DFT results

[r2SCAN] orthorhombic NaCuSe (space group Cmme), (001) biaxial strain, ε = -2% (remark: doubtful: it relaxed to a cell whose proportions differ from the given one's by over 8%): atomic volume = 25 Å³/atom [measured: unstrained NaCuSe (P4/nmm): volume 19.11 Å³/atom (diffraction)]
[rMS-RPBEl] tetragonal Ta2Mn3Al (space group P4/mmm), (110) biaxial strain, ε = -1.2%: net spin moment = 0.3 μ_B/atom